Simulation summary

Calculations on SnZrPb2O6 [#123] with PBE yield a calculated band gap of 2.28 eV.
Calculations on ordered WS1.5Se0.5 [#25] with HSE06@PBE yield a calculated band gap of 1.38 eV.
With PBE, we obtain for Ga2BAs3 [#156] (biaxially strained by +1.2% in the (10-10) plane) a volume of 20.9 Å³/atom.
Calculations on ZrTi2Mo3N6 [P3m1] with SevenNet-l3i5 (machine-learned potential) (remark: without LO-TO splitting) yield a top optical phonon of 603 cm-1.
Calculations on InLu4LiS8 [#216] with PET-OMat-S (machine-learned potential) (remark: without LO-TO splitting) yield a top optical phonon of 325 cm-1.
With PBEsol, we obtain for CdZnTe2 [P3m1] (+1.6% uniaxial strain along [1-100]) a volume of 31.2 Å³/atom.
Calculations on Ti4MgO8 [#166] with PBEsol yield a volume of 11.1 Å³/atom.
With LDA, we obtain for PdCo2 [#164] (biaxially strained by -1.5% in the (0001) plane) a strain normal to the (0001) plane of 1.015 %.
With PBE, we obtain for SnZrSr2O6 [#225] a volume of 14.4 Å³/atom.
With PET-OMat-S+D3(BJ) (machine-learned potential), we obtain for 1T-HfS2 [P-3m1] (remark: without LO-TO splitting) a top optical phonon of 334 cm-1. In experiments on it, the highest zone-centre phonon is 337.4 cm⁻¹ (1T, single crystal, 300 K, Raman scattering).
With r2SCAN, we obtain for monoclinic HfO2 [P21/c] (-2.25% biaxial strain in the (001) plane) a longest distance from O to its first shell of neighbours of 2.270 Å and a strain normal to the (001) plane of 2.330 %.
With r2SCAN, we obtain for SnPd2Li [#225] a bulk modulus of 119 GPa.
Calculations on PbSiBi2 [#160] with PET-MAD-S 1.6 (machine-learned potential) (remark: without LO-TO splitting) yield a top optical phonon of 246 cm-1.
With PBE, we obtain for ordered Sc0.5Al0.25Ga0.25N [#2] (ordering with P-1 symmetry, 80% of pairs unlike) a hole mass (harmonic mean over directions) of 0.404 m_e, a shear modulus (Hill average) of 131.8 GPa, a Young's modulus (Hill average) of 324.4 GPa, a highest zone-centre vibration of the computed cell of 679.0 cm⁻¹, an energy relative to the Cm order of 3.692 meV/atom and a Poisson's ratio (Hill average) of 0.231.
With LDA, we obtain for ZnGeN2 (zinc germanium nitride) [#14] (uniaxial [100] strain of +2%, laterally clamped) a mean electron mass of 0.21 m_e.
With PBE+U, we obtain for V2Bi2O7 [#227] a volume of 12.6 Å³/atom.
With PBE+D3(BJ), we obtain for ordered Mg0.25Cd0.5Zn0.25S [#47] (at a pressure of 9 GPa) a calculated band gap of 0.15 eV.
With r²SCAN+rVV10, we obtain for Sc2Ge2Se5 [#164] a volume of 23.4 Å³/atom.
Calculations on forsterite (magnesium orthosilicate) (-1.6% uniaxial deformation along [100]) with r2SCAN yield a hole mass (harmonic mean over directions) of 2.075 m_e, an energy relative to the unstrained cell of 1.666 meV/atom and a uniaxial stress, positive in tension of -2.989 GPa.
With PBE+D3(BJ), we obtain for PtTiS2Se2 [#10] (remark: without LO-TO splitting) a top optical phonon of 319 cm-1.
Calculations on MoP2 [C2/m] (+2.25% shear strain between [010] and [001]) with MACE-MPA-0 (machine-learned potential) yield an energy relative to the unstrained cell of 2.289 meV/atom and a shear stress of 2.202 GPa.
Calculations on SnGeO4 [I41md] (+1.5% biaxial strain in the (001) plane) with PBEsol (remark: doubtful) yield a mean electronic relative permittivity of 4.692 and a long-wavelength refractive index (mean over directions) of 2.166.
With PBE, we obtain for a nanosheet of ordered GeS0.5Se0.5 (-1% in-plane biaxial strain) (remark: doubtful) an electron affinity of 3.26 eV.
Calculations on zinc-blende CdTe [F-43m] (+1.5% biaxial strain in the (001) plane, other dimensions held) with PBEsol+D3 yield a calculated smallest direct gap of 0.645 eV. Experimentally, unstrained CdTe (F-43m) has a band gap of 1.44 eV.